DFT results

compound & symmetry & system & experiment & theory & remark & volume [Å³/atom] \\
\hline
Nd$_2$AlNO$_3$ & I4mm & - & volume = 12.28 Å³/atom (diffraction) & MACE-MPA-0 (machine-learned potential) & - & 12.4 \\
YScCO & P6$_3$mc & - & - & AM05 & - & 15.1 \\
Lu$_2$S$_3$ & R$\bar{3}$m & - & - & vdW-DF2 & - & 26.7 \\
Ti$_8$FeCo$_3$In$_4$ & P1 & - & - & r2SCAN+rVV10 & - & 16.5 \\
CSi$_5$ & C222 & biaxial ε$_∥$ = +3%, (010) plane & - & GFN1-xTB (tight binding) & - & 18.4 \\
NbS$_2$ & R$\bar{3}$m & uniaxial strain ε = -2% along [11$\bar{2}$0] & - & r2SCAN+rVV10 & - & 19.8 \\
TaAu2Pd & Pmmn & - & - & r2SCAN & - & 16.6 \\
COS & R3m & -1% biaxial strain in the (10-10) plane & - & PET-OMat-S+D3(BJ) (machine-learned potential) & - & 21.0 \\
AuAg$_2$Sb$_4$ & C2/m & - & - & HSE06 & - & 24.9 \\
cyclohexasulfur (S) & - & under 1.5 GPa & S (R-3) at ambient pressure: volume = 23.56 Å³/atom (183 K, diffraction) & LDA & - & 18.8 \\
HfNi$_7$ & P$\bar{6}$m2 & - & - & r2SCAN & doubtful & 11.6 \\
LuSi$_2$ & I4$_1$/amd & - & LuSi2 (P6/mmm): volume = 16.31 Å³/atom (diffraction) & optB88-vdW & - & 18.6 \\
Zr2TiPd2Ni2As4 & Pm & -1.5% biaxial strain in the (001) plane & - & r2SCAN & - & 16.3 \\
SbBr$_3$ & P$\bar{3}$1m & - & SbBr3 (P212121): volume = 34.39 Å³/atom (diffraction) & rVV10 & - & 33.8 \\
NaInHfF$_6$ & P312 & biaxial ε$_∥$ = +3%, (10$\bar{1}$0) plane & - & PET-MAD-S 1.6 (machine-learned potential) & - & 18.9 \\
Sc4SnC2Se & P-6m2 & - & - & PBEsol & - & 16.9 \\
ScRh$_4$In$_3$ & R$\bar{3}$m & - & - & MACE-MPA-0 (machine-learned potential) & - & 16.9 \\
CrPd$_{12}$Zn$_3$ & P4/mmm & - & - & PET-OMat-S (machine-learned potential) & - & 14.9 \\
Sc$_2$BiSbSe$_6$ & Cm & - & - & HSE06+D3 & - & 26.0 \\
TiNiAl$_6$ & C2/m & under 2.5 GPa & - & r2SCAN & - & 14.5 \\
Fr$_2$TeCl$_6$ & Fm$\bar{3}$m & - & - & LAK & - & 33.1 \\
Y$_9$Al$_3$SO$_2$ & P$\bar{3}$m1 & uniaxial strain ε = +0.75% along [0001] & - & PBEsol & - & 22.2 \\
Nb$_3$MoSe$_2$Te$_6$ & P3m1 & uniaxial strain ε = -1.5% along [1$\bar{1}$00] & - & r2SCAN+rVV10 & - & 25.4 \\
Mg$_4$La$_4$BiAs$_3$O$_2$ & Amm2 & - & - & r2SCAN+D3(BJ)-ATM & - & 21.2 \\
Mg3ZnO4 & Cmmm & - & - & PET-OMat-S (machine-learned potential) & - & 9.8 \\
Ti4Ge3O & Cmmm & - & - & MACE-MPA-0 (machine-learned potential) & doubtful: it relaxed to a cell whose proportions differ from the given one's by over 8% & 15.5 \\
Bi2AlSbTe6 & Pm & - & - & r2SCAN+rVV10 & - & 32.6 \\
Ga3Al2PSb4 & R3m & -1.2% uniaxial strain along [11-20] & - & MACE-MPA-0 (machine-learned potential) & - & 28.0 \\
Sc$_3$Y$_2$Ga$_2$N$_7$ & R3m & under 3 GPa & - & r2SCAN & - & 11.6 \\
BaSrCaLaTe$_4$ & P2/m & - & - & r2SCAN & - & 36.6 \\
InTi2C & R-3m & - & - & PET-OMat-S (machine-learned potential) & - & 15.2 \\
SrAg$_5$ & F$\bar{4}$3m & - & SrAg5 (P6/mmm): volume = 21.29 Å³/atom (diffraction) & PET-OMat-S (machine-learned potential) & - & 21.5 \\